When Sr2ZrNbO6 (P4/mmm) is calculated with MACE-MPA-0 (machine-learned potential) (remark: without LO-TO splitting), the highest zone-center phonon is 653 cm⁻¹.

When ilmenite-type NbLiO$_{3}$ (at 8 GPa) is calculated with PBEsol (remark: without LO-TO splitting), the highest zone-center phonon is 792 cm⁻¹. As measured, NbLiO3 (R-3) at ambient pressure has a highest zone-centre phonon of 738 cm⁻¹ (powder, Raman scattering).

We ran rev-vdW-DF2 on MoWSeTe$_{3}$ (P3m1) (-2.25% biaxial strain in the (0001) plane, other dimensions held) (remark: without LO-TO splitting) and found that its highest zone-center phonon is 315 cm⁻¹.

When TaScMg$_{2}$O$_{6}$ (P4/mmm) is calculated with SevenNet-l3i5 (machine-learned potential) (remark: without LO-TO splitting), the highest zone-center phonon is 818 cm⁻¹.

When ZnHgCdTe$_{3}$ (P3m1) (-3.6% biaxial strain in the (0001) plane) is calculated with PET-MAD-S 1.6 (machine-learned potential) (remark: without LO-TO splitting), the highest zone-center phonon is 186 cm⁻¹.

We ran PBE on Zr$_{3}$SrBa$_{2}$O$_{9}$ (P4/mmm) (remark: without LO-TO splitting) and found that its highest zone-center phonon is 740 cm⁻¹.

We ran PET-OMAD-S (machine-learned potential) on CsLaAsCl (R3m) (remark: without LO-TO splitting) and found that its highest zone-center phonon is 169 cm⁻¹.

We ran PET-OMat-S (machine-learned potential) on TiSnBa$_{2}$O$_{6}$ (P4/mmm) (+1.5% biaxial strain in the (001) plane) (remark: without LO-TO splitting) and found that its highest zone-center phonon is 660 cm⁻¹.

We ran LDA on B2 RuV (Pm$\bar{3}$m) (remark: doubtful; without LO-TO splitting) and found that its highest zone-center phonon is 89 cm⁻¹.

We ran r2SCAN+D3(BJ)-ATM on AlScO$_{3}$ (R3c) (remark: without LO-TO splitting) and found that its highest zone-center phonon is 727 cm⁻¹.

We ran r2SCAN on RuB2 (Pmmn) (+2.4% biaxial strain in the (001) plane, other dimensions held) (remark: without LO-TO splitting) and found that its highest zone-center phonon is 750 cm⁻¹.

We ran PBEsol on delta-NbN (at 9 GPa) (remark: without LO-TO splitting) and found that its highest zone-center phonon is 437 cm⁻¹.

When a two-dimensional structure of WSe$_{2}$ is calculated with PBE (remark: without LO-TO splitting), the highest zone-center phonon is 299 cm⁻¹.

When HgSrAsBr (Pmm2) is calculated with PBEsol (remark: without LO-TO splitting), the highest zone-center phonon is 216 cm⁻¹.

When SnMgN$_{2}$ (P3m1) (on the lattice of MgGeN2) is calculated with PET-OMAD-S (machine-learned potential) (remark: without LO-TO splitting), the highest zone-center phonon is 763 cm⁻¹.

When SnZnN$_{2}$ (P2$_{1}$/c) is calculated with SevenNet-l3i5 (machine-learned potential) (remark: without LO-TO splitting), the highest zone-center phonon is 628 cm⁻¹.